First-principles data

formula & symmetry & system & functional & result & expt. \\
\hline
CoCrF6 & R-3 & - & r²SCAN & lattice parameter a 4.897 Å; cell length c 13.25 Å; mass per unit volume 4.073 g/cm³; mean NN distance 1.885 Å & - \\
rhombohedral In4BNP4 & R3m & ε_[0001] = -1.2%, uniaxial & r²SCAN & lattice parameter a 3.875 Å; cell length c 47.61 Å; mass per unit volume 4.892 g/cm³; mean NN distance 2.265 Å; shortest center-to-vertex distance in the B coordination polyhedron 1.931 Å; longest B–X distance (X = first-shell neighbor) 1.931 Å & - \\
C4H6O2 & P21/c & - & HSE06+D3 & lattice parameter a 8.207 Å; unit-cell parameter b 10.13 Å; cell length c 10.01 Å; mass per unit volume 1.377 g/cm³; mean NN distance 1.130 Å; conventional unit cell angle β 93.94 deg & a = 3.806, b = 10.484, c = 11.629 Å (single crystal, 123 K, single-crystal X-ray diffraction, on the paper's own axes) \\
trigonal ordered SnS1.5Se0.5 & P3m1 & (0001) in-plane biaxial strain of +1% & r2SCAN+D3(BJ) & lattice parameter a 3.737 Å; cell length c 23.89 Å; mass per unit volume 4.741 g/cm³; mean NN distance 2.608 Å; shortest center-to-vertex distance in the S coordination polyhedron 2.590 Å; longest S–X distance (X = first-shell neighbor) 2.595 Å & - \\
rhombohedral Co4Pd & R-3m & ferromagnetic & PBEsol & lattice parameter a 2.536 Å; cell length c 30.64 Å; mass per unit volume 9.986 g/cm³; mean NN distance 2.436 Å & - \\
pyrophyllite dehydroxylate (Al2Si4O11) & - & - & HSE06+D3 & lattice parameter a 5.188 Å; unit-cell parameter b 5.190 Å; cell length c 9.564 Å; mass per unit volume 2.559 g/cm³; mean NN distance 1.626 Å & a = 5.191 Å (powder X-ray diffraction, on the paper's own axes) \\
monoclinic C6H4BCl3N2Se & C2/m & - & r2SCAN+D3(BJ) & lattice parameter a 15.19 Å; unit-cell parameter b 7.211 Å; cell length c 9.994 Å; mass per unit volume 2.068 g/cm³; mean NN distance 1.345 Å; conventional unit cell angle β 118.3 deg & a = 15.302, b = 7.259, c = 10.037 Å (single crystal, single-crystal X-ray diffraction, on the paper's own axes) \\
monoclinic C24H16S2 & P2_1/c & at p = 0.5 GPa & HSE06+D3 & lattice parameter a 6.006 Å; unit-cell parameter b 7.395 Å; cell length c 18.49 Å; mass per unit volume 1.530 g/cm³; mean NN distance 1.201 Å; shortest center-to-vertex distance in the C coordination polyhedron 1.083 Å & C24H16S2 (P21/c): a = 6.148, b = 7.535 Å (single crystal, 293 K, single-crystal X-ray diffraction, on the paper's own axes) \\
monoclinic Ag2ZnIn2S5 & Cm & - & r²SCAN & lattice parameter a 20.96 Å; unit-cell parameter b 3.984 Å; cell length c 5.843 Å; mass per unit volume 4.753 g/cm³; mean NN distance 2.423 Å; conventional unit cell angle β 106.1 deg & - \\
orthorhombic FeNi2B & Pnma & (001) in-plane biaxial strain of +1% & PBEsol & lattice parameter a 5.282 Å; unit-cell parameter b 6.638 Å; cell length c 4.283 Å; mass per unit volume 8.141 g/cm³; mean NN distance 2.029 Å; shortest center-to-vertex distance in the Ni coordination polyhedron 2.017 Å & - \\
monoclinic ordered Ta2.5Nb1.5N3 & C2/m & - & r²SCAN & lattice parameter a 6.186 Å; unit-cell parameter b 8.612 Å; cell length c 6.201 Å; mass per unit volume 12.74 g/cm³; mean NN distance 2.162 Å; conventional unit cell angle β 90.12 deg & - \\
monoclinic Co2Ag2Ir3 & Cm & - & PBEsol & lattice parameter a 9.184 Å; unit-cell parameter b 2.693 Å; cell length c 7.806 Å; mass per unit volume 15.68 g/cm³; mean NN distance 2.546 Å; conventional unit cell angle β 92.48 deg & - \\
BiSb3SeTe5 & - & 2D form, uniaxial strain of +2% in the sheet plane, transverse to the shortest primitive vector & r²SCAN & lattice parameter a 4.263 Å; unit-cell parameter b 7.575 Å; mean NN distance 2.933 Å; height difference Δz between the highest and lowest atoms 7.481 Å; shortest center-to-vertex distance in the Te coordination polyhedron 2.928 Å; longest Te–X distance (X = first-shell neighbor) 3.399 Å & - \\
Hf4AlC2Se & P-6m2 & - & r²SCAN & lattice parameter a 3.345 Å; cell length c 13.34 Å; mass per unit volume 10.85 g/cm³; mean NN distance 2.425 Å & - \\
tetragonal Mg5Sc3 & I4/mmm & - & r²SCAN & lattice parameter a 5.062 Å; cell length c 14.32 Å; mass per unit volume 2.320 g/cm³; mean NN distance 3.087 Å & - \\
PbSn2HgTe4 & Cmmm & - & r²SCAN & lattice parameter a 8.925 Å; unit-cell parameter b 12.75 Å; cell length c 4.477 Å; mass per unit volume 7.537 g/cm³; mean NN distance 3.139 Å & - \\
NiZrGeAs & P4/nmm & at 4 GPa & PBEsol & lattice parameter a 3.684 Å; cell length c 9.020 Å; mass per unit volume 8.070 g/cm³; mean NN distance 2.519 Å; shortest center-to-vertex distance in the Zr coordination polyhedron 2.745 Å; longest Zr–X distance (X = first-shell neighbor) 2.984 Å & - \\
NaAuSe2 & C2/m & - & PBEsol & lattice parameter a 9.533 Å; unit-cell parameter b 3.784 Å; cell length c 6.864 Å; mass per unit volume 6.081 g/cm³; mean NN distance 2.615 Å; conventional unit cell angle β 123.5 deg & - \\
USi3 & Pm-3m & - & r²SCAN & lattice parameter a 4.007 Å; mass per unit volume 8.318 g/cm³; mean NN distance 2.833 Å; shortest center-to-vertex distance in the U coordination polyhedron 2.833 Å; longest U–X distance (X = first-shell neighbor) 2.833 Å & a = 4.04 Å (Cu3Au type), density = 8.15 g/cm³ (cubic, theoretical density) \\
tetragonal Ti2RuNiSb2 & I-42d & - & HSE06 & lattice parameter a 5.984 Å; cell length c 11.94 Å; mass per unit volume 7.751 g/cm³; mean NN distance 2.559 Å & - \\
trigonal Mn6O & P-31m & ε_[11-20] = -0.75%, uniaxial & r²SCAN & lattice parameter a 4.533 Å; cell length c 3.922 Å; mass per unit volume 8.266 g/cm³; mean NN distance 1.942 Å; shortest center-to-vertex distance in the O coordination polyhedron 1.938 Å; longest O–X distance (X = first-shell neighbor) 1.946 Å & - \\
rhombohedral AsCl3 & R-3 & at p = 1.5 GPa & HSE06+D3 & lattice parameter a 6.361 Å; cell length c 18.94 Å; mass per unit volume 2.721 g/cm³; mean NN distance 2.190 Å; shortest center-to-vertex distance in the As coordination polyhedron 2.190 Å; longest As–X distance (X = first-shell neighbor) 2.190 Å & - \\
ZrCu2Sn & P63/mmc & -3.6% biaxial strain in the (0001) plane & r²SCAN & lattice parameter a 4.142 Å; cell length c 8.734 Å; mass per unit volume 8.626 g/cm³; mean NN distance 2.578 Å; shortest center-to-vertex distance in the Cu coordination polyhedron 2.523 Å; longest Cu–X distance (X = first-shell neighbor) 3.106 Å & - \\
tetragonal ZrNi2In5 & I4/mmm & (001) in-plane biaxial strain of +1.5% & r²SCAN & lattice parameter a 4.407 Å; cell length c 15.68 Å; mass per unit volume 8.538 g/cm³; mean NN distance 2.743 Å; shortest center-to-vertex distance in the In coordination polyhedron 2.619 Å; longest In–X distance (X = first-shell neighbor) 3.213 Å & - \\
orthorhombic V6Cr2Mo3In & Immm & at p = 12 GPa & r²SCAN & lattice parameter a 4.228 Å; unit-cell parameter b 6.007 Å; cell length c 12.58 Å; mass per unit volume 8.442 g/cm³; mean NN distance 2.521 Å; shortest center-to-vertex distance in the Mo coordination polyhedron 2.499 Å & - \\
monoclinic Zr2TaC2 & C2/c & - & r²SCAN & lattice parameter a 5.589 Å; unit-cell parameter b 9.957 Å; cell length c 5.580 Å; mass per unit volume 8.702 g/cm³; mean NN distance 2.210 Å; conventional unit cell angle β 107.8 deg & - \\
rhombohedral Na3InCl6 & R3 & - & HSE06 & lattice parameter a 6.917 Å; cell length c 18.48 Å; mass per unit volume 2.580 g/cm³; mean NN distance 2.606 Å; shortest center-to-vertex distance in the In coordination polyhedron 2.523 Å; longest In–X distance (X = first-shell neighbor) 2.551 Å & - \\
tetragonal Ir3Rh5 & P4/mmm & - & r²SCAN & lattice parameter a 2.701 Å; cell length c 15.32 Å; mass per unit volume 16.22 g/cm³; mean NN distance 2.690 Å & - \\
monoclinic Ca2CoNi3 & C2/m & ε_[010] = +1.2%, uniaxial & PBEsol & lattice parameter a 8.532 Å; unit-cell parameter b 5.096 Å; cell length c 4.932 Å; mass per unit volume 5.915 g/cm³; mean NN distance 2.611 Å; shortest center-to-vertex distance in the Co coordination polyhedron 2.466 Å & - \\
rhombohedral DyPo & R-3m & - & PBEsol & lattice parameter a 4.460 Å; cell length c 11.14 Å; mass per unit volume 9.640 g/cm³; mean NN distance 3.175 Å & - \\
phenanthrene (C14H10) & - & at p = 2 GPa & HSE06+D3 & lattice parameter a 8.058 Å; unit-cell parameter b 5.693 Å; cell length c 9.016 Å; mass per unit volume 1.439 g/cm³; mean NN distance 1.134 Å; shortest center-to-vertex distance in the H coordination polyhedron 1.078 Å & C14H10 (P21): a = 8.472, b = 6.166, c = 9.467 Å (on the paper's own axes) \\
triclinic C10H10AuN2S8 & P-1 & - & r2SCAN+D3(BJ) & lattice parameter a 7.527 Å; unit-cell parameter b 7.891 Å; cell length c 15.07 Å; mass per unit volume 2.490 g/cm³; mean NN distance 1.358 Å & a = 7.506, b = 7.918, c = 15.184 Å (single crystal, 150 K, single-crystal X-ray diffraction, on the paper's own axes) \\